La3Pd3Ge, (010) film, about 9 Å thick (on the ordered crystal's own axes), with Y for the outermost La | HSE | calculated band gap 0.00 eV
ScAgCuIn(110) surface in F-43m, no. 216, 6.9 Å film | HSE12 | calculated band gap 0.00 eV
HoAgTe2 in P-421m, (001) surface, 9.3 Å film | GGA-PBEsol | calculated band gap 0.00 eV
ZrPtIn(110) surface in F-43m, no. 216, 4.5 Å film | HSE | calculated band gap 0.00 eV
SrRh2Ga2 in I4/mmm, (100) surface, 8.6 Å film | HSE | calculated band gap 0.00 eV
Rh3Ni4, (001) film, about 12 Å thick ({100} on the underlying cubic axes), with Ir for the outermost Rh | HISS | calculated band gap 0.00 eV
Nb2VC2, (001) film, about 11 Å thick (on the ordered crystal's own axes), with Cr for the outermost V | GGA-PBEsol | calculated band gap 0.00 eV
PtCu2Al(010) surface in C2/m, no. 12, 8.3 Å film | r²SCAN | calculated band gap 0.00 eV
Mg3ScNi4 in P4/mmm | BLYP | calculated band gap 0.00 eV
Pd2Cu2Sn in C2/m, no. 12 | WC | calculated band gap 0.00 eV
Rb2NaMnF6 in I4/mmm, (100) surface, 11.7 Å film | HISS | calculated band gap 4.85 eV
Au5Zn2Al2(010) surface in C2/m, no. 12, 6.5 Å film | GGA-PBEsol | calculated band gap 0.00 eV
ZrMoN(100) surface in P4/nmm, no. 129, 4.8 Å film | PBEsol+DMFT | calculated band gap 0.00 eV
Ta8Nb3(110) surface in C2/m, no. 12, 13.3 Å film | r²SCAN | calculated band gap 0.00 eV
LaPtAuSi2, (100) film, about 11 Å thick (on the ordered crystal's own axes), with Pd for the outermost Au | HSE | calculated band gap 0.00 eV
CaLaPt4In2 in P-6m2, (11-20) surface, 4.6 Å film | GGA-PBEsol | calculated band gap 0.00 eV
Sc2Ge2O7 in P2_1/c, no. 14 | HSE | calculated band gap 6.08 eV
ordered HfAs0.5P0.5(11-20) surface in P6_3/mmc, no. 194, 5.5 Å film | DFT-LDA | calculated band gap 0.00 eV
Y3InS(100) surface in Cmcm, no. 63, 5.8 Å film | HISS | calculated band gap 0.00 eV
K2Na2OBr2 in I4/mmm | WC | calculated band gap 1.22 eV
ordered Mg0.5Zn0.5O(100) surface in P4/nmm, no. 129, 7.5 Å film | HSE | calculated band gap 2.11 eV [expt.: Mg0.5Zn0.5O (alloy): band gap = 4.5 eV (film, metastable solid solution)]
delta-Y4Zr3O12(0001) surface, 8.8 Å film | HSE | calculated band gap 6.11 eV
HfZrC(11-20) surface in P3m1, no. 156, 8.2 Å film | HSE | calculated band gap 0.00 eV
MoCo3Ni4(100) surface in I4/mmm, no. 139, 8.7 Å film | HSE | calculated band gap 0.00 eV
V2Mo2Al3 in R-3m, no. 166 | r²SCAN-L | calculated band gap 0.00 eV
Y2ZrZn3(10-10) surface in P-3m1, no. 164, 4.2 Å film | r²SCAN | calculated band gap 0.00 eV
Li4S3OH4 in Pm | r²SCAN | calculated band gap 3.54 eV
Ca2Pd3RhGe2P2 in C2, no. 5 | r²SCAN | calculated band gap 0.00 eV
Au4SiO4 in P4_2/n, no. 86 | WC | calculated band gap 0.64 eV
orthorhombic WP2(100) surface, 9.5 Å film | HISS | calculated band gap 0.00 eV [expt.: bulk WP2 (Cmc21): band gap = 0 eV (a metal, no gap)]
NbSe2IBr in P-1, no. 2, sheet, 2 layers | r²SCAN-L | calculated band gap 1.18 eV
ZrNiGa(10-10) surface in P-62m, no. 189, 17.7 Å film | HSE | calculated band gap 0.00 eV